We ran optB86b-vdW on Y3Ga5O12 (Ia-3d) and found that its bulk modulus is 165 GPa. When Y3Ga5O12 (Ia-3d) is measured, the bulk modulus is 175 GPa (garnet, single crystal, from measured elastic constants, Brillouin scattering).

When Ba2BiInS5 (Cmc2_1) is calculated with SCAN, the unit-cell edge length a is 4.184 angstrom, the length of lattice vector b is 18.516 angstrom and the lattice parameter c is 12.837 angstrom. Measurements on it find a = 4.253, b = 18.252, c = 12.685 Å (293 K, diffraction, on the paper's own axes).

When beta-Ti3Au (Pm-3n) is calculated with revPBE+D3, the site-resolved spin magnetic moment of Ti is 0.00 μ_B.

We ran GGA-PBEsol on ZnMoO4 (P-1) and found that its electronic contribution to the dielectric constant is 3.81.

When CuSiO3·H2O (R-3) is calculated with HSE, the site-resolved spin magnetic moment of Cu is 0.78 μ_B.

We ran revPBE on CrB-type YSi and found that its unit-cell edge length a is 4.304 angstrom, its length of lattice vector b is 10.618 angstrom and its lattice parameter c is 3.859 angstrom. In experiments on it, a = 4.25 Å (on the paper's own axes).

When SmBiW2O9 (Pnma) is calculated with vdW-DF2, the volume is 15.2 Å³ per atom. As measured, SmBiW2O9 (Pnma) has a volume of 14.09 Å³/atom (293 K, diffraction).

We ran HSE06+D3 on BiTeI (P3m1) (remark: the highest of several in any direction) and found that its Γ-point LO phonon wavenumber is 164 1/cm.

When orthorhombic FeSe2 is calculated with PBE+D3, the magnetic moment is 0.00 Bohr magnetons per atom.

When green phase BaEr2CuO5 is calculated with HSEsol (remark: 4f levels left out), the computed bandgap energy is 3.69 eV.

We ran evGW0 on OsSb2 (Pnnm) (on the r2SCAN structure) and found that its computed bandgap energy is 0.78 eV. Measurements on OsSb2 (Pnnm) find a band gap of 0.21 eV (powder, 298 K, diffuse reflectance).

We ran PBE0 on TlCuSe2 (I-42d) and found that its unit-cell edge length a is 5.880 angstrom and its lattice parameter c is 11.885 angstrom. In the lab, it shows a = 5.844, c = 11.65 Å (chalcopyrite, L.T., 298 K).

We ran optB86b-vdW on pyrite FeS2 and found that its computed bandgap energy is 0.34 eV.

We ran HSE06+D3 on monoclinic SrAl2O4 and found that its computed direct gap E_g^dir is 6.20 eV. Measurements on it find an optical gap of 6.5 eV (onset of fundamental absorption in VUV spectra).

When CrSb2 (Pnnm) is calculated with RPBE, the unit-cell edge length a is 6.111 angstrom, the length of lattice vector b is 6.989 angstrom and the lattice parameter c is 3.348 angstrom. As measured, it has a = 6.028, b = 6.874, c = 3.272 Å (powder, on the paper's own axes).

We ran optB86b-vdW on monoclinic CuO (C2/c) and found that its magnetic moment is 0.00 Bohr magnetons per atom.

When MnGeAs2 (I-42d) (on the r2SCAN structure) is calculated with G0W0 from r2SCAN+U with spin-orbit coupling, the computed bandgap energy is 1.65 eV.

We ran revPBE on perovskite BaZrS3 (Pnma) and found that its electronic contribution to the dielectric constant is 9.18.

When PdSe (P4_2/mbc) (structure from r2SCAN relaxation) is calculated with B3LYP, the computed direct gap E_g^dir is 1.28 eV.

We ran optB88-vdW on Sr2Si5N8 (Pmn2_1) and found that its volume is 12.3 Å³ per atom.

We ran B3LYP on NiPS3 (C2/m) (remark: it relaxed far from the starting structure; in its own antiferromagnetic order) and found that its magnetic moment is 0.00 Bohr magnetons per atom.

We ran PBE+D3, Reuss's bound, as under hydrostatic pressure on O'3-NaNiO2 (C2/m) and found that its bulk modulus is 116 GPa. Experimentally, NaNiO2 (C2/m) has a bulk modulus of 119.6 GPa (monoclinic Jahn-Teller distorted layered, 290 K, high-pressure neutron powder diffraction).

When Sr2Nb2O7 (Cmc21) is calculated with GGA-PBE, the enthalpy of formation is -2.94 eV atom⁻¹.

When Tl6SeI4 (P4/mnc) (after r2SCAN+rVV10 structural relaxation) is calculated with r2SCANh, the computed direct gap E_g^dir is 2.13 eV. As measured, Tl6SeI4 (P4/mnc) has a band gap of 1.86 eV.

When baddeleyite (ZrO2) is calculated with r2SCAN+rVV10, the energy of cohesion is 7.69 eV atom⁻¹. In experiments on it, the cohesive energy is 7.59 eV per atom (atomization enthalpy at 298 K, from measured heats, thermochemical cycle).

When L21 Rh2MnSn is calculated with r2SCAN+rVV10, the magnetic moment is 1.25 Bohr magnetons per atom. In the lab, it shows a saturation moment per atom of 0.775 μB (L2_1).

We ran revTPSS on TmAu2 (I4/mmm) and found that its enthalpy of formation is -0.86 eV atom⁻¹.

When Rh (Fm-3m) is calculated with revPBE+D3, the bulk modulus is 292 GPa. Measurements on Rh (Fm-3m) find a bulk modulus of 275 GPa (fcc).

We ran BEEF-vdW on GdPd3 (Pm-3m) (remark: in its own antiferromagnetic order) and found that its magnetic moment is 0.00 Bohr magnetons per atom. As measured, it has a saturation moment per atom of 1.75 μB (cubic AuCu3 type, 1.8 K, isothermal magnetisation).

When rutile CoF2 is calculated with r2SCAN0, the bulk modulus is 121 GPa. As measured, it has a bulk modulus of 102 GPa.

We ran GGA-PBE on beta-LiGaO2 and found that its static dielectric constant ε_0 is 7.3. In the lab, LiGaO2 (Pna21) shows a static permittivity of 8.5 (for longitudinal-wave transducer element).

We ran PBE+D3 on alpha-Na3AlF6 and found that its unit-cell edge length a is 5.410 angstrom, its length of lattice vector b is 5.631 angstrom, its lattice parameter c is 9.469 angstrom and its unit cell parameter beta is 124.59 degrees. In the lab, it shows a = 5.414 Å (monoclinic alpha phase, 295 K, P21/n setting, diffraction, on the paper's own axes).